With DFT-LDA, we obtain for TiPtSSe3 in Pm a DOS within ~0.2 eV of E$_F$ of 0.078 states/eV per atom.
Calculations on O in Cmcm (at 6 GPa) with vdW-DF-cx yield a lowest optical phonon frequency at Γ (imaginary shown as negative) of 164.7 cm⁻¹.
Calculations on TaLu$_2$ScO$_7$ in Cmcm, #63 with SevenNet-l3i5 (machine-learned potential) yield a G$_{VRH}$ of 83.56 GPa, an E$_{VRH}$ of 215.5 GPa, a largest normal-mode wavenumber at the simulation cell's Brillouin-zone center of 892.8 cm⁻¹, a Hill-averaged Poisson ratio of 0.290, a v$_L$ (polycrystal) of 5.823 km s⁻¹ and a transverse elastic wave velocity in the polycrystal of 3.169 km s⁻¹.
Calculations on ordered GeS$_{0.5}$Te$_{0.5}$ in Cm, #8 with HSE06 hybrid DFT yield a calculated direct band gap of 1.076 eV.
Calculations on Ni$_2$HfAs$_2$ in P$\bar{3}$m1, #164 with r2SCAN meta-GGA yield a DOS within ~0.2 eV of E$_F$ of 0.546 states/eV per atom, a ħω_p (directional average) of 4.941 eV, a basal-plane Drude plasma energy ħω_p of 4.884 eV, a free-carrier plasma energy in the c direction of 5.054 eV, an orientationally averaged ρλ figure of merit of 11.24 10⁻¹⁶ Ω m² and a basal-plane ρλ of 11.31 10⁻¹⁶ Ω m².
Calculations on SnGaRh$_6$ in Cmmm, #65 with DFT (PBEsol) yield a mean atomic volume of 14.2 Å³ per atom.
With PET-OMAD-S (machine-learned potential), we obtain for Cd$_6$STe$_5$ in C222, #21 a G$_{VRH}$ of 13.43 GPa, an E$_{VRH}$ of 36.44 GPa, a Hill-averaged Poisson ratio of 0.357, a v$_L$ (polycrystal) of 3.246 km s⁻¹, a transverse elastic wave velocity in the polycrystal of 1.531 km s⁻¹ and a Debye temperature derived from elastic moduli of 160.8 K.
With r2SCAN+D3(BJ), we obtain for InBNAs in R3m (remark: doubtful: it includes the strain energy of another functional's geometry) a formation enthalpy of -0.22 eV per atom.
Calculations on Ti2PtPd in Cmmm with DFT (PBEsol) yield a mean atomic volume of 14.9 Å³ per atom.
Calculations on GaAlS$_5$ in I$\bar{4}$, #82 with HSE06 hybrid DFT yield a mean atomic volume of 21.3 Å³ per atom.
Measurements on CoS (P63/mmc) find a volume of 12.66 Å³/atom (diffraction). With AM05, we obtain for CoS in F-43m a mean atomic volume of 14.6 Å³ per atom.
With rSCAN, we obtain for BiLi$_3$Se$_3$S in Cm, #8 (remark: doubtful: it includes the strain energy of another functional's geometry) a formation enthalpy of -0.82 eV per atom.
With DFT (PBEsol), we obtain for Ga6NP4As in R3 a formation enthalpy of -0.33 eV per atom.
With r2SCAN meta-GGA, we obtain for D019 Ir$_3$Mo (+1.5% biaxial strain in the (0001) plane, other dimensions held) (remark: without LO-TO splitting) a maximum zone-center phonon frequency (no LO-TO splitting) of 206 cm⁻¹.
Calculations on CaZnSi2N4 in I-4 with r2SCAN meta-GGA yield a directional harmonic mean hole mass ⟨1/m$_h$*⟩⁻¹ of 2.885 m_e.
With r2SCAN meta-GGA, we obtain for Sb$_3$As in R$\bar{3}$m, #166 a lowest optical phonon frequency at Γ (imaginary shown as negative) of 48.75 cm⁻¹.
Calculations on AuTa$_2$Zr$_2$ in I4/mmm, #139 with DFT (PBEsol) yield a formation enthalpy of -0.23 eV per atom.
Calculations on CdZnSrF$_6$ in P312, #149 (-1% biaxial strain in the (0001) plane) with MN15 yield a calculated band gap of 8.27 eV.
Calculations on ordered Mg$_{0.25}$Zn$_{0.75}$S$_{0.5}$Te$_{0.5}$ in R3m, #160 with r2SCAN meta-GGA (remark: without LO-TO splitting) yield a maximum zone-center phonon frequency (no LO-TO splitting) of 331 cm⁻¹.
With DFT (PBEsol), we obtain for ordered Hg$_{0.8}$Zn$_{0.2}$S in I$\bar{4}$m2, #119 (-0.5% uniaxial strain along [100]) a calculated band gap of 0.00 eV.
With PBEsol+DMFT, we obtain for WC-type RuB (+1.2% biaxial strain in the (11-20) plane) a maximum dynamically screened moment of a d shell in the paramagnetic state of 0.094 μ_B, an instantaneous d-shell moment (maximum over sites) of 1.510 μ_B and a quasiparticle mass enhancement factor m*/m$_b$ of 1.130.
In the lab, unstrained Al5C3N (P63mc) shows a highest zone-centre phonon of 855 cm⁻¹ (powder, Raman backscattering). Calculations on Al5C3N in P63mc (-1% uniaxial strain along [11-20]) with r2SCAN meta-GGA (remark: without LO-TO splitting) yield a maximum zone-center phonon frequency (no LO-TO splitting) of 894 cm⁻¹.
Calculations on ZnCa$_2$Sr in P4/mmm, #123 with DFT-LDA yield a lowest optical phonon frequency at Γ (imaginary shown as negative) of 66.09 cm⁻¹.
Calculations on CsK3SSe in R3m with r2SCAN meta-GGA yield a largest normal-mode wavenumber at the simulation cell's Brillouin-zone center of 188.6 cm⁻¹ and a mixing enthalpy with respect to R$\bar{3}$m Cs$_4$SSe and R$\bar{3}$m K$_4$SSe of 22.48 meV atom⁻¹.